Computed values

When Zn$_2$GeSi$_2$O$_8$ in C2/m is calculated with MACE-MPA-0 (machine-learned potential), the formation energy is -2.12 eV/atom.

We ran BEEF-vdW on Cu$_2$HfSSe$_2$ in C2/m (remark: doubtful: it includes the strain energy of another functional's geometry) and found that its formation energy is -0.78 eV/atom.

We ran WC on SrCu2Sn in R-3m (remark: doubtful: it includes the strain energy of another functional's geometry) and found that its formation energy is -0.28 eV/atom.

When CdIn2GeAs4 in I-42m is calculated with MACE-MPA-0+D3(BJ) (machine-learned potential), the formation energy is -0.11 eV/atom.

When GaAl$_2$Se$_3$ in C2/m is calculated with r2SCAN+D3(BJ), the formation energy is -0.76 eV/atom.

We ran GGA-PBEsol on SrPd2P4 in I4/mmm and found that its formation energy is -0.68 eV/atom.

We ran MACE-MPA-0 (machine-learned potential) on Zr$_3$Zn$_4$In$_2$ in C2/m and found that its formation energy is -0.28 eV/atom.

When Cs$_2$LiAgBr$_2$Cl$_2$ in Pmm2 is calculated with GGA-PBEsol, the formation energy is -1.54 eV/atom.

We ran GGA-PBEsol on MgCu$_2$ in P6$_3$/mmc and found that its formation energy is -0.13 eV/atom. As measured, MgCu2 (Fd-3m) has a formation enthalpy of -38.09 kJ/mol (calorimetry).

When rhombohedral In4K3RbSb4H4 in R3m is calculated with PET-OMat-S (machine-learned potential), the formation energy is -0.27 eV/atom.

We ran GGA-PBEsol on Ca$_2$PtO$_4$ in Pbam and found that its formation energy is -2.07 eV/atom.

When CaNiCN in P4/nmm is calculated with r2SCAN+rVV10, the formation energy is -0.64 eV/atom.

We ran GGA-PBEsol on Co$_2$Ni$_4$CuPt$_3$ in C2 and found that its formation energy is -0.05 eV/atom.

We ran r2SCAN+SOC on Cu$_3$In in I4/mmm (remark: doubtful: it includes the strain energy of another functional's geometry) and found that its formation energy is 0.01 eV/atom.

When Ni$_6$Au$_2$Sn$_4$BiSb in P1 is calculated with BLYP (remark: doubtful: it includes the strain energy of another functional's geometry), the formation energy is 0.01 eV/atom.

When cesium lead iodide dibromide in Cmc2$_1$ is calculated with PET-OMAD-S (machine-learned potential), the formation energy is -1.32 eV/atom.